* BP, 2D form: GLLB-SC calculated band gap 1.55 eV
* In<sub>2</sub>SeS [P-3m1, trigonal]: PBE+D3 electron effective mass 0.10 mₑ
* MnSb<sub>2</sub>Se<sub>4</sub> [P-1, triclinic], neutral manganese vacancy defect (site 2 of 2), 28-atom cell, μ<sub>i</sub> = μ<sub>i</sub>(pure element): optB86b-vdW (remark: not the ground state; doubtful: it includes the strain energy of another functional's geometry) defect formation enthalpy ΔH<sub>f</sub> 0.79 eV
* In3P2As [Imm2]: DFT-PBE bulk modulus B 57 GPa
* Ge<sub>4</sub>Si<sub>3</sub>C [P3m1, trigonal]: PET-OMAD-S (machine-learned potential) ΔH<sub>f</sub> 0.30 eV atom⁻¹
* LiCu<sub>3</sub>In<sub>2</sub> [P-3m1, trigonal], silver atom occupying a copper lattice site (site 1 of 4), 16.7% Ag substitution: DFT-PBE unit-cell edge length a 4.256 Å, c 14.90 Å, ⟨d<sub>NN</sub>⟩ (dopant site, 8-fold coordination) 2.784 Å, lattice volume change on a per-atom basis 3.401 %
* LiNO₂ [Imm2], (110) slab, 13.9 Å film: DFT-PBEsol ionization energy 6.25 eV
* In<sub>3</sub>Ga<sub>3</sub>P<sub>2</sub>Sb<sub>4</sub> [P2, monoclinic], neutral indium on the phosphorus site (site 2 of 2), supercell size: 24 atoms: DFT-PBE mean outward NN displacement Δr around the defect 0.163 Å, largest displacement magnitude among host-lattice atoms 0.274 Å
* Sc<sub>2</sub>O<sub>2</sub>Se [I4/mmm, tetragonal]: DFT-PBEsol max. Γ phonon freq. (computed cell) 678.9 cm-1
* CuPt-ordered Ga2PAs [R3m], neutral As vacancy, 28-atom cell, from the pure elements: WC (remark: doubtful: it includes the strain energy of another functional's geometry) defect formation enthalpy ΔH<sub>f</sub> 2.33 eV
* GaAl<sub>4</sub>P<sub>5</sub> [Imm2, orthorhombic]: MACE-MPA-0+D3(BJ) (machine-learned potential) ΔH<sub>f</sub> -0.55 eV atom⁻¹
* KMgAs [P6<sub>3</sub>mc, hexagonal]: PET-OMat-S (machine-learned potential) volume 33.6 Å³/atom
* face-centered cubic Ag(001) surface, 8.1 Å thick layer: vdW-DF near-Fermi-level density of states (DOS, window half-width ≈ 0.2 eV) 0.244 states/eV per atom
* Ru2PtNi [Cm]: MACE-MPA-0 (machine-learned potential) volume 13.7 Å³/atom
* InAl<sub>2</sub>P<sub>2</sub>As [P3m1, trigonal]: DFT-PBEsol unit-cell edge length a 4.013 Å, c 9.816 Å
* GaAlPAs [R3m], Sn substituting for Al, 1 in 7: DFT-PBEsol substitutional energy 1.80 eV
* defect chalcopyrite CdAl2Te4 [I-4]: DFT-HSE06 calculated largest E<sub>g</sub> near the Fermi energy 2.438 eV, calculated highest occupied to lowest unoccupied eigenvalue gap 2.438 eV
* TaW(100) surface [Cmmm, orthorhombic], 9.6 Å thick layer: DFT-PBE (remark: doubtful: it includes the strain energy of another functional's geometry) E<sub>surf</sub> 3.56 J m⁻²
* NaLiNb2O6 [R3]: DFT-PBE (remark: doubtful: it includes the strain energy of another functional's geometry) E<sub>mix</sub> (ref. LiNbO<sub>3</sub> and NaNbO<sub>3</sub>, both R3c) 15.71 meV/atom
* Ga<sub>2</sub>S<sub>3</sub>(100) surface [Imm2, orthorhombic], 9.1 Å thick layer: DFT (LDA) average nearest-neighbor distance 2.218 Å, extent of the slab's atomic coordinates along the surface normal 9.025 Å, shortest interatomic contact 2.175 Å
* FeNiB2 [P21/m], (010) surface, 4.5 Å film: DFT-PBE (remark: doubtful) vacuum work function 5.20 eV
* LiTaO<sub>3</sub> [P4/mbm, tetragonal]: DFT-PBE (remark: doubtful: it includes the strain energy of another functional's geometry) ΔH<sub>f</sub> -2.71 eV atom⁻¹; vs measured: LiTaO3 (rhombohedral, R3c): formation enthalpy -1416 kJ/mol (powder, 298 K, oxide melt solution calorimetry with thermochemical cycle)
* TiGe<sub>3</sub>Si<sub>2</sub>N<sub>8</sub> [Pm, monoclinic], sulfur atom occupying a nitrogen lattice site (site 2 of 8), 1 out of 24: DFT-PBE total spin magnetic moment of the cell 1 μ_B, largest atomic spin magnetic moment 0.426 μ_B
* Al<sub>4</sub>In<sub>2</sub>P<sub>3</sub>As<sub>3</sub> [Cm, monoclinic]: DFT-PBEsol calculated band gap 1.18 eV
* HfZrO<sub>4</sub>(100) surface [Pmmn, orthorhombic], 5.4 Å thick layer: DFT-PBE ionization energy 4.94 eV
* Ga<sub>2</sub>AlSbAs<sub>2</sub> [Imm2, orthorhombic]: GLLB-SC calculated band gap 0.61 eV
* BaSrHfTiO<sub>6</sub> [F-43m, cubic], neutral strontium on the hafnium site, 40-atom cell, μ<sub>i</sub> = μ<sub>i</sub>(pure element): DFT-PBE defect formation enthalpy ΔH<sub>f</sub> 8.49 eV
* Pt<sub>2</sub>GeSi [Pmn2<sub>1</sub>, orthorhombic]: PET-OMAD-S (machine-learned potential) bulk modulus B 175 GPa
* YScTa<sub>2</sub>O<sub>8</sub> [P2, monoclinic], molybdenum atom occupying a tantalum lattice site (site 1 of 2), 1 out of 4: optB88-vdW (remark: doubtful: it includes the strain energy of another functional's geometry) substitutional energy 4.07 eV
* oP10-CrB<sub>4</sub>(010) surface, 10.9 Å thick layer: DFT-r2SCAN vacuum work function 5.97 eV
* InGaPSb [P3m1], (11-20) surface, 4.2 Å film: DFT-PBEsol electron affinity χ 3.91 eV
* Ni<sub>2</sub>P<sub>2</sub>S<sub>3</sub>Te<sub>3</sub> [Cm, monoclinic]: rev-vdW-DF2 ΔH<sub>f</sub> -0.14 eV atom⁻¹